DFT (PBEsol) gives LuIn2GaO6 (R3, No. 146) a mh* (harmonic average over directions) of 2.529 m0. rigid-ion Morse (force field) gives rock-salt NiO (remark: not the ground state) a polycrystalline P-wave velocity of 7.207 km s⁻¹, a polycrystalline transverse sound velocity of 4.161 km s⁻¹ and a ΘD (elastic) of 656.5 K. Experimentally, NiO (Fm-3m) has a longitudinal speed of sound of 6.6 km/s (293 K), a transverse speed of sound of 3.68 km/s (293 K) and a Debye temperature of 595 K (NaCl structure, calorimetric). DFT (PBE) predicts that VHfCN (R3m) has a volume per atom of 10.5 A^3/atom. PET-MAD-S 1.6 (machine-learned potential) gives Sc2YN3 (P-3m1) a polycrystalline shear modulus in the Voigt-Reuss-Hill approximation of 144.2 GPa, an E_VRH of 338.0 GPa, an elastic stiffness constant C11 of 356.5 GPa, an elastic stiffness constant C12 of 79.04 GPa, an elastic stiffness constant C13 of 72.69 GPa and an elastic stiffness constant C33 of 382.0 GPa. MACE-MPA-0 (machine-learned potential) gives RuNiSi4 (P4/mmm, No. 123) (remark: doubtful: it relaxed to a cell whose proportions differ from the given one's by over 8%) a bulk modulus of 168 GPa. DFT-LDA gives a two-dimensional crystal of ordered Hf0.5Ti0.5Se2 a work function of 5.55 eV. PET-OMAD-S+D3(BJ) (machine-learned potential) gives InB5N6 (P-62m, No. 189) (at 2 GPa) a volume per atom of 9.6 A^3/atom. DFT (PBE) predicts that KBBF (KBe2BO3F2) (R32) (-2.25% biaxial strain in the (0001) plane) has a strain energy Es of 10.71 meV atom⁻¹ and a mean in-plane stress σ∥ (positive = tensile) of -6.024 GPa. DFT (PBE) predicts that CdSc2Te4 (I-4, No. 82) (-4.5% uniaxial strain along [001]) has a mh* (harmonic average over directions) of 1.792 m0, a strain energy Es of 2.591 meV atom⁻¹ and a uniaxial stress (tension positive) of -0.425 GPa. DFT (PBE) gives TiNb (Pm-3m, No. 221) a bulk modulus of 136 GPa. CHGNet 0.3.0 (machine-learned potential) gives a two-dimensional crystal of NbWS2Se2 (+3% biaxial strain in its plane) a strain energy Es of 16.84 meV atom⁻¹ and an avg. in-plane σ2D (tension > 0) of 2.836 N/m. AM05 predicts that Cs2AgTaS4 (Fddd, No. 70) has a volume per atom of 32.8 A^3/atom. Experiment gives it a volume of 32.40 Å³/atom (diffraction). PBEsol+U predicts that AlO (F-43m, No. 216) has a calculated band gap of 0.00 eV. MACE-MPA-0 (machine-learned potential) predicts that PdNi3Si4 (Pm) (remark: without LO-TO splitting) has a highest-frequency Γ mode without LO–TO splitting of 374 1/cm. PET-MAD-S 1.6 (machine-learned potential) predicts that ordered AlP0.25As0.5Sb0.25 (Pmm2, No. 25) (+0.8% uniaxial strain along [100]) has a volume per atom of 23.9 A^3/atom. r2SCAN+D3(BJ) gives ZrGeO4 (Cmmm) a polycrystalline transverse sound velocity of 4.514 km s⁻¹ and a ΘD (elastic) of 673.0 K. r2SCAN meta-GGA predicts that ThTi2O6 (C2/c, No. 15) (+1% uniaxial strain along [010], other dimensions held) (remark: doubtful) has a mh* (harmonic average over directions) of 2.353 m0. PBE+U predicts that RbPtVF6 (Imma, No. 74) has a volume per atom of 17.1 A^3/atom. SCAN predicts that Ba2TiSnO6 (P4/mmm, No. 123) (+2% biaxial strain in the (110) plane, other dimensions held) has a mh* (harmonic average over directions) of 1.221 m0. DFT-LDA gives Co6TaGeSi (P-6, No. 174) (spins alternating (0001) planes) (remark: doubtful: it includes the strain energy of another functional's geometry) a total energy with respect to the ferromagnetically initialised solution of -1.71 meV per Co atom. r2SCAN+D3(BJ) predicts that YScInN3 (P3m1) has a bulk modulus of 191 GPa. r2SCAN meta-GGA predicts that SnSrHf2O6 (Amm2, No. 38) has a volume per atom of 14.2 A^3/atom. DFT (PBEsol) gives HfZrO4 (I-4m2) (+3% shear strain between [110] and [001]) a strain energy Es of 0.848 meV atom⁻¹ and a shear stress of 0.662 GPa. LAK gives PtNiGeSi (Pmc21, No. 26) (remark: doubtful: it includes the strain energy of another functional's geometry) a formation energy of -0.34 eV atom⁻¹. DFT (PBE) gives SnWO5 (Pmc21, No. 26) (-1.6% biaxial strain in the (100) plane) a volume per atom of 17.5 A^3/atom. PBE+U predicts that CsCuCrF6 (C2/c, No. 15) has a formation energy of -2.70 eV atom⁻¹. DFT (PBEsol) gives TeSe3 (P4/mmm, No. 123) (+1.6% uniaxial strain along [001]) (remark: without LO-TO splitting) a highest-frequency Γ mode without LO–TO splitting of 171 1/cm. rev-vdW-DF2 predicts that CdSnSbBi (Pmm2, No. 25) (-3% biaxial strain in the (100) plane, other dimensions held) (remark: doubtful) has a strain energy Es of 16.72 meV atom⁻¹. r2SCAN meta-GGA predicts that CdInS2Cl (P2/m, No. 10) has a mh* (harmonic average over directions) of 1.028 m0. HSE06 hybrid DFT predicts that K2TaNbS6 (R3m) (at 4 GPa) has a calculated minimum vertical band gap of 0.863 eV. DFT (PBEsol) gives Hf2ZrO6 (P-3m1) a formation energy of -3.49 eV atom⁻¹. MACE-MPA-0 (machine-learned potential) predicts that Sn2ScTaO6 (Amm2, No. 38) has a bulk modulus of 91 GPa.